Relaxed structures from a DFT study of Fe on C's site in Si2CN4 (Aea2)

They can include metastable forms and reference structures, such as a clean host or a free molecule. Learned potentials proposed many of the starting structures, and made any amorphous part.

A periodic cell (C23FeN96Si48, atomic moments summing to 3.5 μB), relaxed in r2SCAN:
168
Lattice="0 -13.9259 0 0 0 -14.5487 10.9346 -6.963 -7.2743" pbc="T T T"
N 10.714 -19.489 -21.256
N 10.273 -16.944 -21.093
Fe 10.301 -7.115 -20.747
Si 8.825 -9.77 -19.472
N 8.794 -7.995 -19.488
Si 7.621 -18.054 -19.38
Si 10.386 -16.727 -19.395
C 8.236 -6.919 -19.227
N 10.643 -15.109 -19.006
C 10.921 -13.939 -19.031
N 7.806 -5.823 -19.025
N 7.525 -10.551 -18.661
N 10.289 -10.172 -18.668
N 8.889 -17.175 -18.64
Si 8.727 -16.726 -16.978
Si 7.697 -11.046 -17.009
Si 4.941 -9.757 -16.979
Si 10.443 -9.783 -16.994
Si 5.987 -4.104 -16.961
N 8.079 -12.689 -16.862
N 8.335 -15.09 -16.777
C 8.207 -13.89 -16.839
N 10.797 -8.141 -16.789
N 5.318 -8.127 -16.721
C 5.461 -6.929 -16.745
N 5.615 -5.734 -16.721
N 7.508 -17.683 -16.218
N 10.241 -17.08 -16.223
N 6.181 -10.719 -16.246
N 3.432 -10.134 -16.232
N 8.925 -10.118 -16.234
N 4.776 -3.147 -16.212
Si 6.026 -11.099 -14.573
Si 8.763 -9.768 -14.555
Si 2.256 -4.2 -14.557
Si 7.673 -18.055 -14.547
Si 4.935 -16.732 -14.535
Si 10.403 -16.727 -14.545
Si 0.496 -11.099 -14.522
Si 3.268 -9.81 -14.55
N 5.321 -15.113 -14.256
N 10.775 -15.102 -14.282
C 5.498 -13.923 -14.324
N 5.684 -12.732 -14.332
N 8.389 -8.142 -14.297
C 2.824 -6.994 -14.325
C 8.223 -6.948 -14.324
N 2.786 -5.79 -14.339
N 8.058 -5.755 -14.298
N 0.188 -1.395 -14.304
N 2.876 -8.197 -14.247
N 6.158 -17.71 -13.798
N 8.89 -17.09 -13.796
N 2.053 -10.788 -13.817
N 7.538 -10.737 -13.816
N 4.795 -10.158 -13.816
N 10.274 -10.128 -13.804
N 0.712 -4.004 -13.815
N 3.422 -3.17 -13.795
Si 8.739 -16.752 -12.114
Si 2.193 -11.112 -12.135
Si 7.686 -11.106 -12.137
Si 4.945 -9.791 -12.142
Si 10.426 -9.788 -12.122
Si 0.584 -4.206 -12.116
Si 6.008 -4.15 -12.123
Si 3.281 -2.809 -12.123
C 2.736 -13.924 -11.864
C 8.216 -13.93 -11.89
N 8.058 -12.735 -11.881
N 5.319 -8.164 -11.882
C 5.476 -6.969 -11.903
N 5.634 -5.774 -11.863
N 2.935 -15.112 -11.825
N 8.376 -15.124 -11.839
N 2.531 -12.737 -11.827
N 10.799 -8.166 -11.85
N 0.255 -5.804 -11.696
N 7.524 -17.727 -11.373
N 10.248 -17.132 -11.37
N 6.167 -10.754 -11.393
N 0.692 -10.707 -11.381
N 3.431 -10.155 -11.394
N 8.903 -10.138 -11.388
N 2.079 -3.784 -11.37
N 4.798 -3.177 -11.377
Si 7.677 -18.102 -9.699
Si 10.415 -16.797 -9.688
Si 4.965 -16.74 -9.704
Si 0.528 -11.077 -9.71
Si 6.002 -11.102 -9.716
Si 3.267 -9.777 -9.723
Si 8.769 -9.816 -9.7
Si 2.237 -4.137 -9.696
C 0.007 -13.906 -9.507
C 5.48 -13.921 -9.474
N 0.137 -12.708 -9.461
N 2.895 -8.15 -9.467
C 2.756 -6.952 -9.469
C 8.24 -6.997 -9.453
N 8.024 -5.81 -9.46
N 10.798 -15.181 -9.414
N 5.348 -15.119 -9.438
N 5.61 -12.723 -9.448
N 8.45 -8.183 -9.379
N 2.62 -5.756 -9.408
N 7.518 -10.757 -8.97
N 2.043 -10.731 -8.96
N 10.261 -10.255 -8.971
N 4.783 -10.13 -8.967
N 3.449 -3.159 -8.953
N 6.171 -17.718 -8.942
N 8.897 -17.147 -8.942
N 0.72 -3.766 -8.949
Si 8.725 -16.744 -7.276
Si 2.202 -11.088 -7.286
Si 7.674 -11.122 -7.297
Si 10.499 -9.889 -7.298
Si 4.936 -9.769 -7.293
Si 0.562 -4.13 -7.275
Si 5.999 -4.137 -7.266
Si 3.289 -2.791 -7.282
C 8.11 -13.953 -7.065
N 8.202 -15.155 -7.046
N 2.893 -15.099 -7.018
C 2.738 -13.904 -7.047
N 7.992 -12.755 -7.025
N 2.58 -12.71 -7.017
N 5.308 -8.142 -7.02
C 0.014 -6.947 -7.038
C 5.441 -6.944 -7.038
N 0.188 -5.754 -7.011
N 5.577 -5.748 -6.988
N 8.936 -10.206 -6.566
N 7.535 -17.764 -6.515
N 0.689 -10.737 -6.529
N 6.171 -10.713 -6.54
N 3.423 -10.127 -6.534
N 2.079 -3.766 -6.532
N 4.806 -3.129 -6.522
Si 0.543 -11.111 -4.854
Si 6.027 -11.031 -4.86
Si 3.259 -9.765 -4.856
Si 2.234 -4.129 -4.859
Si 4.929 -16.672 -4.846
N 5.287 -15.039 -4.589
C 0.031 -13.936 -4.614
C 5.518 -13.855 -4.602
N 0.198 -12.743 -4.601
N 5.76 -12.673 -4.556
N 2.882 -8.142 -4.596
C 2.761 -6.942 -4.622
N 2.647 -5.742 -4.59
N 6.138 -17.64 -4.084
N 2.051 -10.738 -4.099
N 4.779 -10.111 -4.11
N 0.71 -3.805 -4.119
N 3.422 -3.132 -4.1
Si 2.213 -11.117 -2.422
Si 0.567 -4.203 -2.45
Si 3.255 -2.807 -2.413
C 2.739 -13.928 -2.178
N 2.63 -12.728 -2.176
C 0.053 -7.03 -2.21
N 0.252 -5.843 -2.222
N 2.87 -15.123 -2.131
N 0.692 -10.807 -1.669
N 2.068 -3.821 -1.683

A periodic cell (C23FeN96Si48, charge +2, atomic moments summing to 2.1 μB), relaxed in r2SCAN:
168
Lattice="0 -13.9259 0 0 0 -14.5487 10.9346 -6.963 -7.2743" pbc="T T T"
N 10.867 -19.587 -21.222
N 10.26 -17.056 -21.083
Fe 10.525 -7.196 -20.661
N 8.947 -7.917 -19.565
Si 8.848 -9.73 -19.474
Si 7.621 -17.999 -19.382
Si 10.407 -16.75 -19.394
C 8.334 -6.856 -19.292
N 10.732 -15.128 -19.11
C 10.929 -13.943 -19.099
N 7.863 -5.788 -19.071
N 7.531 -10.466 -18.666
N 10.308 -10.134 -18.668
N 8.899 -17.135 -18.642
Si 8.736 -16.676 -16.979
Si 7.708 -10.988 -17.016
Si 10.46 -9.752 -16.985
Si 4.934 -9.725 -16.981
Si 5.995 -4.071 -16.963
C 8.237 -13.831 -16.87
N 8.106 -12.631 -16.906
N 8.374 -15.03 -16.8
N 10.833 -8.116 -16.796
N 5.277 -8.091 -16.711
C 5.457 -6.898 -16.746
N 5.647 -5.707 -16.732
N 6.19 -10.672 -16.253
N 7.514 -17.631 -16.223
N 10.25 -17.04 -16.225
N 3.428 -10.132 -16.232
N 8.935 -10.063 -16.237
N 4.775 -3.121 -16.216
Si 7.674 -18.02 -14.556
Si 6.043 -11.073 -14.585
Si 3.277 -9.813 -14.551
Si 8.771 -9.732 -14.555
Si 2.274 -4.207 -14.562
Si 4.931 -16.704 -14.539
Si 10.409 -16.705 -14.542
Si 0.537 -11.103 -14.528
N 5.722 -12.716 -14.364
N 10.758 -15.078 -14.26
C 5.497 -13.899 -14.33
N 8.424 -8.104 -14.271
C 2.786 -7.01 -14.302
C 8.232 -6.914 -14.322
N 2.723 -5.805 -14.301
N 8.041 -5.724 -14.316
N 0.252 -1.493 -14.283
N 5.276 -15.082 -14.235
N 2.854 -8.21 -14.237
N 6.161 -17.672 -13.804
N 8.897 -17.076 -13.791
N 2.067 -10.802 -13.806
N 7.547 -10.7 -13.82
N 4.8 -10.153 -13.821
N 10.28 -10.113 -13.809
N 0.725 -3.969 -13.797
N 3.423 -3.177 -13.798
Si 8.749 -16.74 -12.108
Si 2.213 -11.121 -12.117
Si 7.684 -11.091 -12.147
Si 4.947 -9.777 -12.148
Si 10.434 -9.783 -12.127
Si 0.581 -4.203 -12.089
Si 6.01 -4.132 -12.133
Si 3.28 -2.826 -12.12
C 2.727 -13.941 -11.863
C 8.227 -13.917 -11.884
N 8.034 -12.727 -11.899
N 5.307 -8.147 -11.89
C 5.468 -6.953 -11.92
N 5.632 -5.759 -11.893
N 2.858 -15.139 -11.846
N 8.423 -15.106 -11.808
N 2.558 -12.748 -11.82
N 10.791 -8.159 -11.832
N 0.18 -5.792 -11.743
N 7.523 -17.709 -11.375
N 10.255 -17.144 -11.365
N 0.696 -10.74 -11.376
N 6.174 -10.726 -11.394
N 3.436 -10.145 -11.394
N 8.91 -10.137 -11.39
N 2.087 -3.815 -11.368
N 4.8 -3.165 -11.379
Si 7.659 -18.106 -9.705
Si 10.411 -16.819 -9.685
Si 4.964 -16.719 -9.707
Si 0.53 -11.061 -9.691
Si 6.002 -11.084 -9.72
Si 3.273 -9.761 -9.723
Si 8.774 -9.813 -9.708
Si 2.245 -4.134 -9.684
N 5.35 -15.099 -9.45
C 0.018 -13.88 -9.482
C 5.49 -13.902 -9.478
N 2.896 -8.138 -9.475
C 2.76 -6.941 -9.457
N 7.975 -5.83 -9.474
N 10.789 -15.204 -9.372
N 0.121 -12.68 -9.414
N 5.633 -12.706 -9.446
C 8.264 -6.999 -9.448
N 2.623 -5.746 -9.376
N 8.566 -8.167 -9.348
N 2.053 -10.717 -8.96
N 7.516 -10.726 -8.969
N 10.269 -10.305 -8.987
N 4.788 -10.111 -8.97
N 0.722 -3.761 -8.954
N 3.449 -3.136 -8.958
N 6.164 -17.704 -8.943
N 8.898 -17.18 -8.942
Si 8.729 -16.752 -7.287
Si 2.215 -11.063 -7.285
Si 7.652 -11.118 -7.303
Si 10.46 -10.003 -7.33
Si 4.941 -9.738 -7.298
Si 0.571 -4.114 -7.278
Si 5.985 -4.11 -7.263
Si 3.29 -2.758 -7.29
N 8.325 -15.135 -7.051
C 8.162 -13.94 -7.078
N 2.88 -15.072 -7.033
C 2.738 -13.876 -7.048
N 2.591 -12.681 -7.003
N 7.995 -12.748 -7.048
N 5.325 -8.115 -7.03
C 0.015 -6.926 -7.022
C 5.441 -6.916 -7.037
N 0.204 -5.736 -6.994
N 5.568 -5.718 -6.972
N 8.932 -10.204 -6.567
N 7.524 -17.728 -6.516
N 0.7 -10.709 -6.532
N 6.167 -10.696 -6.541
N 3.431 -10.091 -6.537
N 2.087 -3.747 -6.544
N 4.808 -3.084 -6.526
Si 0.554 -11.104 -4.866
Si 6.036 -10.993 -4.856
Si 3.264 -9.74 -4.86
Si 2.252 -4.11 -4.874
Si 4.929 -16.628 -4.85
N 5.273 -14.992 -4.591
C 0.04 -13.932 -4.617
C 5.542 -13.815 -4.593
N 0.224 -12.741 -4.616
N 2.856 -8.123 -4.597
C 2.768 -6.921 -4.627
N 2.681 -5.718 -4.597
N 5.825 -12.641 -4.535
N 6.142 -17.602 -4.086
N 2.06 -10.73 -4.107
N 4.785 -10.077 -4.112
N 0.721 -3.804 -4.131
N 3.423 -3.101 -4.105
Si 0.596 -4.236 -2.479
Si 2.23 -11.12 -2.438
Si 3.254 -2.802 -2.419
N 0.285 -5.876 -2.252
C 2.727 -13.934 -2.175
N 2.647 -12.733 -2.189
C 0.068 -7.06 -2.208
N 2.81 -15.134 -2.1
N 0.7 -10.831 -1.669
N 2.079 -3.839 -1.686

A periodic cell (C23FeN96Si48, charge -3, atomic moments summing to 2.9 μB), relaxed in r2SCAN with forces of up to 0.11 eV/Å left:
168
Lattice="0 -13.9259 0 0 0 -14.5487 10.9346 -6.963 -7.2743" pbc="T T T"
N 10.263 -17.261 -21.099
N 10.137 -8.67 -20.726
Si 9.008 -9.61 -19.651
Si 7.641 -18.111 -19.408
Si 10.431 -16.874 -19.446
N 10.795 -15.24 -19.181
C 8.111 -7.001 -19.062
N 7.885 -5.81 -19.111
N 8.265 -8.188 -18.92
N 8.896 -17.173 -18.672
N 7.547 -10.654 -18.7
N 10.263 -10.338 -18.607
Si 7.692 -11.034 -17.068
Si 8.743 -16.724 -17.02
Si 10.417 -9.842 -17.008
Si 4.934 -9.737 -16.977
Si 5.987 -4.082 -16.981
N 8.395 -15.083 -16.803
C 8.213 -13.884 -16.814
N 8.029 -12.694 -16.761
N 10.816 -8.201 -16.781
N 5.23 -8.089 -16.692
C 5.432 -6.902 -16.737
N 5.619 -5.71 -16.718
N 7.502 -17.65 -16.23
N 10.242 -17.117 -16.243
N 6.186 -10.671 -16.243
N 3.422 -10.132 -16.239
N 8.913 -10.14 -16.213
N 4.771 -3.116 -16.23
Si 7.646 -18.019 -14.556
Si 10.389 -16.729 -14.577
Si 0.559 -11.379 -14.551
Si 6.013 -11.046 -14.574
Si 8.752 -9.752 -14.561
Si 2.242 -4.196 -14.563
Si 4.898 -16.69 -14.548
Si 3.226 -9.816 -14.55
N 0.325 -12.98 -14.416
C 2.825 -6.986 -14.381
N 2.827 -5.78 -14.427
N 5.247 -15.058 -14.273
N 10.745 -15.09 -14.335
C 5.449 -13.87 -14.331
C 10.928 -13.899 -14.307
N 5.676 -12.687 -14.345
N 2.846 -8.187 -14.284
N 8.403 -8.109 -14.304
C 8.197 -6.921 -14.334
N 7.99 -5.732 -14.302
N 6.141 -17.637 -13.807
N 8.88 -17.073 -13.803
N 2.057 -10.785 -13.803
N 7.521 -10.687 -13.798
N 4.784 -10.094 -13.824
N 10.255 -10.11 -13.779
N 0.72 -4.021 -13.817
N 3.413 -3.182 -13.809
Fe 0.662 -0.423 -13.359
C 2.161 -13.838 -12.257
N 2.365 -15.13 -12.168
Si 4.893 -9.715 -12.15
Si 3.133 -2.684 -12.161
Si 8.713 -16.712 -12.122
Si 2.243 -11.234 -12.143
Si 7.655 -11.041 -12.12
Si 10.394 -9.756 -12.096
Si 0.577 -4.269 -12.107
Si 5.92 -4.033 -12.129
C 10.928 -20.856 -11.888
N 8.35 -15.074 -11.886
C 8.164 -13.881 -11.904
N 7.978 -12.69 -11.87
N 5.236 -8.059 -11.917
C 0.096 -7.096 -11.876
C 5.368 -6.859 -11.915
N 5.495 -5.657 -11.857
N 2.787 -12.794 -11.795
N 10.75 -8.122 -11.842
N 0.348 -5.921 -11.773
N 7.467 -17.664 -11.391
N 10.223 -17.088 -11.373
N 4.728 -16.924 -11.405
N 0.704 -10.841 -11.375
N 6.15 -10.63 -11.398
N 3.398 -10.117 -11.399
N 2.089 -3.839 -11.366
N 8.892 -10.125 -11.338
Si 7.628 -18.071 -9.721
Si 10.409 -16.787 -9.671
Si 4.906 -16.656 -9.713
Si 0.529 -11.161 -9.71
Si 5.952 -11.054 -9.747
Si 3.232 -9.774 -9.733
Si 2.226 -4.141 -9.691
N 5.469 -12.661 -9.591
Si 8.718 -9.806 -9.635
C 5.373 -13.854 -9.506
C 10.915 -13.94 -9.472
C 8.124 -6.989 -9.466
N 7.918 -5.799 -9.518
C 0.016 -0.042 -9.474
N 10.739 -15.133 -9.437
N 2.804 -8.155 -9.45
N 8.283 -8.183 -9.396
C 2.727 -6.951 -9.435
N 5.285 -15.051 -9.348
N 0.14 -12.769 -9.342
N 2.651 -5.749 -9.345
N 6.119 -17.662 -8.976
N 8.88 -17.164 -8.962
N 2.037 -10.753 -8.955
N 7.474 -10.816 -8.972
N 4.759 -10.075 -8.97
N 10.249 -10.139 -8.906
N 0.711 -3.801 -8.922
N 3.409 -3.127 -8.945
Si 8.773 -16.859 -7.267
N 7.466 -13.041 -7.281
Si 7.539 -11.336 -7.31
Si 2.188 -11.069 -7.278
Si 4.921 -9.754 -7.288
Si 0.542 -4.12 -7.25
Si 5.962 -4.111 -7.298
Si 3.26 -2.773 -7.271
Si 10.306 -10.007 -7.153
C 7.976 -14.126 -7.14
C 5.409 -6.927 -7.063
N 5.499 -5.724 -7.071
N 8.459 -15.219 -6.964
N 2.86 -15.079 -7.005
C 2.713 -13.883 -7.015
N 2.561 -12.688 -6.953
N 5.298 -8.126 -6.999
N 0.175 -5.746 -6.937
N 7.483 -17.763 -6.543
N 6.092 -10.754 -6.55
N 0.669 -10.714 -6.532
N 8.858 -10.723 -6.508
N 3.391 -10.078 -6.546
N 2.055 -3.748 -6.503
N 4.777 -3.116 -6.524
Si 0.521 -11.065 -4.854
Si 3.266 -9.736 -4.864
Si 4.936 -16.663 -4.849
Si 6.052 -11.012 -4.843
Si 2.207 -4.091 -4.824
N 5.289 -15.037 -4.604
C 5.455 -13.836 -4.606
N 0.17 -12.702 -4.614
N 5.615 -12.647 -4.551
N 2.874 -8.104 -4.621
C 2.735 -6.909 -4.611
N 2.596 -5.712 -4.544
N 6.144 -17.642 -4.104
N 2.033 -10.683 -4.123
N 4.777 -10.068 -4.111
N 0.686 -3.75 -4.08
N 3.417 -3.105 -4.098
Si 2.201 -11.092 -2.448
Si 0.521 -4.136 -2.4
Si 3.24 -2.782 -2.411
N 2.679 -12.71 -2.333
C 2.736 -13.906 -2.231
N 0.152 -5.781 -2.193
N 2.828 -15.105 -2.111
N 0.7 -10.785 -1.689
N 2.054 -3.803 -1.69

A periodic cell (C23FeN96Si48, charge -1, atomic moments summing to 4.3 μB), relaxed in r2SCAN with forces of up to 0.25 eV/Å left:
168
Lattice="0 -13.9259 0 0 0 -14.5487 10.9346 -6.963 -7.2743" pbc="T T T"
N 10.73 -19.423 -21.09
N 10.257 -16.812 -21.107
Fe 10.6 -7.187 -20.665
Si 8.835 -9.748 -19.487
Si 7.633 -18.077 -19.382
Si 10.359 -16.687 -19.403
N 8.804 -8.002 -19.435
C 8.261 -6.918 -19.233
N 7.807 -5.824 -19.034
N 10.569 -15.076 -18.933
C 10.91 -13.923 -18.946
N 7.525 -10.533 -18.666
N 10.288 -10.187 -18.671
N 8.874 -17.158 -18.635
Si 8.708 -16.715 -16.977
Si 7.698 -11.03 -17.022
Si 4.921 -9.765 -16.979
Si 10.445 -9.774 -17.007
Si 5.986 -4.11 -16.966
N 8.092 -12.677 -16.883
C 8.195 -13.879 -16.833
N 10.816 -8.129 -16.813
C 5.449 -6.936 -16.756
N 8.295 -15.082 -16.739
N 5.285 -8.132 -16.725
N 5.62 -5.744 -16.735
N 6.18 -10.708 -16.25
N 7.502 -17.685 -16.212
N 10.22 -17.066 -16.208
N 3.414 -10.138 -16.232
N 8.927 -10.107 -16.238
N 4.771 -3.159 -16.213
Si 6.019 -11.098 -14.579
Si 3.251 -9.799 -14.551
Si 8.76 -9.769 -14.557
Si 2.247 -4.21 -14.555
Si 7.658 -18.055 -14.541
Si 4.92 -16.735 -14.538
Si 10.385 -16.728 -14.53
Si 0.434 -11.107 -14.461
N 5.689 -12.737 -14.356
N 2.896 -5.767 -14.379
N 0.287 -1.496 -14.418
N 5.318 -15.116 -14.259
N 10.75 -15.101 -14.259
C 5.496 -13.926 -14.337
N 2.904 -8.174 -14.257
N 8.396 -8.141 -14.293
C 2.884 -6.972 -14.347
C 8.217 -6.949 -14.319
N 8.041 -5.757 -14.29
N 6.143 -17.71 -13.794
N 8.875 -17.094 -13.781
N 2.03 -10.734 -13.807
N 7.533 -10.738 -13.821
N 4.785 -10.162 -13.822
N 10.27 -10.139 -13.808
N 0.696 -4.122 -13.813
N 3.403 -3.154 -13.796
Si 8.726 -16.768 -12.094
Si 2.154 -11.093 -12.145
Si 7.669 -11.113 -12.142
Si 4.926 -9.797 -12.148
Si 10.427 -9.817 -12.122
Si 0.586 -4.227 -12.112
Si 5.991 -4.153 -12.121
Si 3.279 -2.784 -12.124
C 8.193 -13.946 -11.886
N 8.008 -12.754 -11.902
N 5.294 -8.166 -11.886
C 5.451 -6.971 -11.905
N 5.603 -5.776 -11.865
N 2.971 -15.082 -11.803
N 8.377 -15.136 -11.813
C 2.73 -13.9 -11.847
N 2.484 -12.721 -11.809
N 10.808 -8.198 -11.843
N 0.306 -5.804 -11.583
N 7.508 -17.746 -11.365
N 10.235 -17.158 -11.357
N 6.154 -10.745 -11.393
N 0.682 -10.638 -11.363
N 3.42 -10.166 -11.388
N 8.902 -10.172 -11.394
N 2.078 -3.757 -11.371
N 4.795 -3.167 -11.373
Si 7.658 -18.134 -9.687
Si 10.391 -16.83 -9.668
Si 4.963 -16.734 -9.701
Si 0.505 -11.051 -9.712
Si 5.981 -11.092 -9.716
Si 8.777 -9.854 -9.699
Si 3.246 -9.769 -9.726
Si 2.24 -4.122 -9.701
C 0.001 -13.89 -9.528
C 5.471 -13.914 -9.479
N 0.116 -12.689 -9.474
N 5.573 -12.713 -9.456
N 2.861 -8.136 -9.499
C 8.242 -7.028 -9.463
C 2.753 -6.935 -9.477
N 7.969 -5.851 -9.466
N 10.743 -15.206 -9.403
N 5.367 -15.115 -9.442
N 8.496 -8.207 -9.416
N 2.651 -5.735 -9.393
N 7.491 -10.751 -8.971
N 10.232 -10.377 -8.977
N 4.76 -10.118 -8.963
N 0.723 -3.757 -8.953
N 3.443 -3.137 -8.951
N 6.151 -17.728 -8.938
N 8.87 -17.174 -8.937
N 2.023 -10.716 -8.949
Si 8.705 -16.72 -7.281
Si 2.185 -11.081 -7.278
Si 7.673 -11.11 -7.298
Si 10.528 -9.926 -7.313
Si 4.921 -9.759 -7.285
Si 0.561 -4.129 -7.285
Si 5.998 -4.125 -7.255
Si 3.286 -2.786 -7.28
N 8.07 -15.154 -7.135
C 2.72 -13.901 -7.051
C 8.043 -13.949 -7.111
N 2.885 -15.094 -7.019
N 2.55 -12.709 -7.026
N 7.981 -12.748 -7.037
N 5.264 -8.125 -7.02
C 0.008 -6.949 -7.036
C 5.419 -6.929 -7.028
N 0.201 -5.76 -7.029
N 5.563 -5.734 -6.971
N 8.939 -10.213 -6.571
N 7.528 -17.75 -6.51
N 0.674 -10.734 -6.515
N 6.162 -10.7 -6.544
N 3.411 -10.131 -6.525
N 2.075 -3.768 -6.542
N 4.8 -3.116 -6.52
Si 6.035 -11.021 -4.863
Si 2.241 -4.145 -4.87
Si 4.929 -16.67 -4.841
Si 0.528 -11.133 -4.841
Si 3.242 -9.791 -4.841
N 5.244 -15.025 -4.587
C 5.513 -13.849 -4.606
N 0.181 -12.771 -4.625
N 5.79 -12.673 -4.569
N 2.836 -8.169 -4.585
C 2.757 -6.965 -4.64
N 2.685 -5.761 -4.642
C 0.025 -0.04 -4.619
N 6.14 -17.637 -4.086
N 2.036 -10.77 -4.085
N 4.772 -10.119 -4.109
N 0.712 -3.845 -4.134
N 3.42 -3.147 -4.106
Si 0.577 -4.244 -2.46
Si 2.181 -11.131 -2.39
Si 3.249 -2.819 -2.418
N 0.361 -5.904 -2.288
N 2.888 -15.128 -2.163
C 2.733 -13.936 -2.171
C 0.075 -7.072 -2.232
N 2.622 -12.736 -2.146
N 2.064 -3.826 -1.686
N 0.667 -10.815 -1.64

A periodic cell (C23FeN96Si48, charge +1, atomic moments summing to 2.8 μB), relaxed in r2SCAN:
168
Lattice="0 -13.9259 0 0 0 -14.5487 10.9346 -6.963 -7.2743" pbc="T T T"
N 10.854 -19.589 -21.228
N 10.26 -17.048 -21.085
Fe 10.49 -7.194 -20.671
Si 8.838 -9.746 -19.471
N 8.925 -7.938 -19.548
Si 7.622 -18.014 -19.381
Si 10.403 -16.756 -19.394
C 8.318 -6.874 -19.278
N 10.726 -15.135 -19.087
C 10.926 -13.95 -19.092
N 7.855 -5.802 -19.062
N 7.526 -10.491 -18.664
N 10.3 -10.145 -18.667
N 8.897 -17.149 -18.64
Si 8.734 -16.697 -16.975
Si 7.701 -11.014 -17.013
Si 10.451 -9.769 -16.981
Si 4.937 -9.742 -16.981
Si 5.994 -4.088 -16.965
C 8.227 -13.855 -16.861
N 8.093 -12.656 -16.896
N 8.365 -15.054 -16.794
N 10.823 -8.134 -16.79
N 5.294 -8.11 -16.716
C 5.46 -6.915 -16.749
N 5.639 -5.723 -16.735
N 6.185 -10.695 -16.252
N 7.511 -17.653 -16.223
N 10.249 -17.058 -16.228
N 3.428 -10.135 -16.234
N 8.928 -10.091 -16.237
N 4.774 -3.14 -16.215
Si 7.679 -18.04 -14.553
Si 6.031 -11.09 -14.581
Si 3.273 -9.818 -14.553
Si 8.764 -9.751 -14.553
Si 2.266 -4.205 -14.565
Si 4.938 -16.723 -14.538
Si 10.409 -16.717 -14.544
Si 0.525 -11.111 -14.53
N 5.682 -12.724 -14.353
N 10.785 -15.096 -14.271
C 5.487 -13.913 -14.33
N 8.387 -8.129 -14.286
C 2.778 -7.013 -14.309
C 8.223 -6.934 -14.327
N 2.703 -5.81 -14.312
N 8.061 -5.741 -14.316
N 0.262 -1.478 -14.291
N 5.295 -15.101 -14.247
N 2.855 -8.213 -14.239
N 6.161 -17.698 -13.805
N 8.894 -17.078 -13.796
N 2.061 -10.807 -13.809
N 7.541 -10.729 -13.823
N 4.796 -10.153 -13.819
N 10.277 -10.115 -13.808
N 0.72 -3.955 -13.799
N 3.426 -3.189 -13.798
Si 8.741 -16.745 -12.114
Si 2.208 -11.127 -12.121
Si 7.687 -11.104 -12.147
Si 4.948 -9.787 -12.144
Si 10.428 -9.78 -12.127
Si 0.577 -4.206 -12.095
Si 6.01 -4.149 -12.133
Si 3.283 -2.834 -12.122
C 2.729 -13.948 -11.868
C 8.223 -13.925 -11.886
N 8.064 -12.729 -11.886
N 5.309 -8.161 -11.877
C 5.469 -6.966 -11.906
N 5.628 -5.772 -11.876
N 2.871 -15.144 -11.847
N 8.384 -15.118 -11.824
N 2.551 -12.755 -11.829
N 10.811 -8.166 -11.832
N 0.179 -5.799 -11.752
N 7.522 -17.723 -11.377
N 10.251 -17.133 -11.373
N 0.695 -10.744 -11.377
N 6.17 -10.75 -11.397
N 3.433 -10.157 -11.393
N 8.902 -10.132 -11.392
N 2.084 -3.818 -11.372
N 4.801 -3.175 -11.381
Si 7.673 -18.101 -9.705
Si 10.415 -16.808 -9.695
Si 4.963 -16.737 -9.707
Si 0.53 -11.076 -9.694
Si 6 -11.103 -9.723
Si 3.272 -9.777 -9.72
Si 8.76 -9.809 -9.713
Si 2.241 -4.146 -9.688
C 0.015 -13.897 -9.485
C 5.485 -13.92 -9.476
N 2.896 -8.154 -9.468
C 2.754 -6.957 -9.46
N 8.023 -5.812 -9.457
N 10.825 -15.199 -9.391
N 5.349 -15.117 -9.445
N 0.125 -12.698 -9.429
N 5.622 -12.723 -9.445
C 8.259 -6.994 -9.441
N 2.612 -5.762 -9.391
N 8.508 -8.174 -9.345
N 2.051 -10.734 -8.96
N 7.516 -10.747 -8.974
N 10.264 -10.273 -8.989
N 4.788 -10.128 -8.969
N 0.721 -3.771 -8.954
N 3.448 -3.157 -8.956
N 6.168 -17.717 -8.947
N 8.899 -17.15 -8.945
Si 8.727 -16.75 -7.285
Si 2.209 -11.085 -7.283
Si 7.658 -11.123 -7.305
Si 10.46 -9.975 -7.331
Si 4.937 -9.755 -7.297
Si 0.558 -4.127 -7.276
Si 5.992 -4.126 -7.269
Si 3.285 -2.782 -7.286
C 8.161 -13.943 -7.059
N 2.888 -15.093 -7.029
N 8.303 -15.139 -7.026
C 2.742 -13.897 -7.047
N 2.594 -12.702 -7.006
N 8.014 -12.747 -7.03
N 5.323 -8.131 -7.026
C 0.018 -6.941 -7.029
C 5.447 -6.933 -7.037
N 0.186 -5.748 -7.002
N 5.583 -5.736 -6.975
N 8.929 -10.194 -6.569
N 7.529 -17.741 -6.515
N 0.693 -10.731 -6.533
N 6.169 -10.708 -6.543
N 3.426 -10.111 -6.538
N 2.078 -3.765 -6.54
N 4.805 -3.114 -6.526
Si 4.926 -16.649 -4.851
Si 0.547 -11.111 -4.86
Si 6.031 -11.012 -4.86
Si 3.259 -9.756 -4.861
Si 2.242 -4.124 -4.869
N 5.282 -15.014 -4.596
C 0.042 -13.936 -4.61
C 5.534 -13.833 -4.598
N 0.209 -12.743 -4.601
N 2.873 -8.135 -4.598
C 2.765 -6.934 -4.624
N 2.664 -5.733 -4.587
N 5.803 -12.656 -4.543
N 6.14 -17.621 -4.09
N 2.055 -10.735 -4.102
N 4.779 -10.098 -4.112
N 0.711 -3.812 -4.131
N 3.42 -3.117 -4.105
Si 0.58 -4.227 -2.474
Si 2.221 -11.124 -2.432
Si 3.255 -2.806 -2.418
C 2.739 -13.933 -2.177
N 2.645 -12.732 -2.18
C 0.064 -7.047 -2.202
N 0.246 -5.856 -2.22
N 2.84 -15.131 -2.112
N 0.688 -10.836 -1.669
N 2.07 -3.834 -1.688
